First-principles data

When AlBNP (space group Cm) is calculated with DFT (PBEsol), the mean atomic volume is 11.8 Å³/atom. When HfWO5 (space group Pmc21) is calculated with MACE-MPA-0 (machine-learned potential), the mean atomic volume is 18.0 Å³/atom. We ran DFT (PBEsol) on SnGe3 (space group P-4m2) and found that its mean atomic volume is 26.3 Å³/atom. We ran Stillinger-Weber (force field) on ZnHg4S5 (space group F222, orthorhombic) and found that its mean atomic volume is 24.0 Å³/atom. When Cu2GaAl2 (space group P3m1, trigonal) is calculated with DFT (PBEsol), the mean atomic volume is 14.7 Å³/atom. We ran MACE-MPA-0 (machine-learned potential) on Cd2SnO4 (space group Pbam) and found that its mean atomic volume is 13.2 Å³/atom. When it is measured, the volume is 12.51 Å³/atom (diffraction). We ran MACE-MPA-0 (machine-learned potential) on LuHf2Zr (space group P-6m2, hexagonal) and found that its mean atomic volume is 24.1 Å³/atom. When Ti12BCSi4 (space group P-62m, hexagonal) is calculated with DFT (PBE), the mean atomic volume is 14.5 Å³/atom. When Nb6AlIr (space group Pm-3, cubic) is calculated with r2SCAN meta-GGA, the mean atomic volume is 17.2 Å³/atom. We ran PBE+D3(BJ) on SiTe2 (space group P-3m1) and found that its mean atomic volume is 26.3 Å³/atom. We ran DFT (PBEsol) on TiGeSi2N4O2 (space group P1) and found that its mean atomic volume is 13.5 Å³/atom. We ran optB86b-vdW on TiSiN2O (space group Cc) and found that its mean atomic volume is 14.1 Å³/atom. We ran PET-OMat-S (machine-learned potential) on SnGeSb2Te5 (space group Cm, monoclinic) and found that its mean atomic volume is 33.5 Å³/atom. When indium gallium zinc oxide (InGaZnO4) (space group R3m, rhombohedral) is calculated with SevenNet-0 (machine-learned potential), the mean atomic volume is 12.2 Å³/atom. We ran EAM (force field) on Co4Al3Fe (space group Im-3m, cubic) and found that its mean atomic volume is 12.5 Å³/atom. We ran RPBE+D3 on In2AsSb (space group P3m1, trigonal) and found that its mean atomic volume is 32.7 Å³/atom. We ran DFT (PBE) on Sc2AlN3 (space group P-3m1, trigonal) and found that its mean atomic volume is 10.5 Å³/atom. When HfV2C3 (space group Immm, orthorhombic) is calculated with PET-OMat-S (machine-learned potential), the mean atomic volume is 10.2 Å³/atom. We ran r2SCAN meta-GGA on In4PAs2Sb (space group Cmmm) and found that its mean atomic volume is 23.7 Å³/atom. When Li2MgSnGe2 (space group R3m, rhombohedral) is calculated with DFT (PBE), the mean atomic volume is 21.6 Å³/atom. We ran DFT (PBE) on Ca4Zr4S7O5 (space group P1, triclinic) and found that its mean atomic volume is 19.9 Å³/atom. When Al3In (space group Pm-3m, cubic) is calculated with MACE-MPA-0 (machine-learned potential), the mean atomic volume is 18.8 Å³/atom. When lutetium orthoaluminate (LuAlO3) (space group R3c, rhombohedral) is calculated with AM05, the mean atomic volume is 10.0 Å³/atom. We ran PET-MAD-S 1.6 (machine-learned potential) on trigonal Te (space group P3221) (remark: doubtful: it relaxed to a cell whose proportions differ from the given one's by over 8%) and found that its mean atomic volume is 36.5 Å³/atom. Experiment gives it a volume of 33.77 Å³/atom (diffraction).